Calculated properties

Ba16Hf7WO32 (P4/mmm) was studied in GGA-PBEsol, where its ΔEf equals -3.12 eV/atom.
olivine LiInGeO4 was studied in r2SCAN meta-GGA, where its ΔEf equals -1.98 eV/atom.
Within r2SCAN meta-GGA, Hf2TaB6 (P6/mmm) is found to have a ΔEf of -0.95 eV/atom.
Within r2SCAN+U+rVV10, CaNi4O8 (R-3m) is found to have a ΔEf of -1.24 eV/atom.
In experiments on SnSb2Te4 (R-3m), the formation enthalpy is -140.4 kJ/mol (298 K, EMF). Within r2SCAN+rVV10, SnSb2Te4 (R3m) is found to have a ΔEf of -0.17 eV/atom.
Within r2SCAN meta-GGA, orthorhombic YMnO3 is found to have a ΔEf of -3.03 eV/atom.
ThRuAsN (P4/nmm) was studied in r2SCAN meta-GGA, where its ΔEf equals -1.34 eV/atom.
In the lab, ScCo2 (Fd-3m) shows a formation enthalpy of -97.5 kJ/mol (give or take 0.022, by direct synthesis calorimetry). C15 ScCo2 was studied in r2SCAN meta-GGA, where its ΔEf equals -0.28 eV/atom.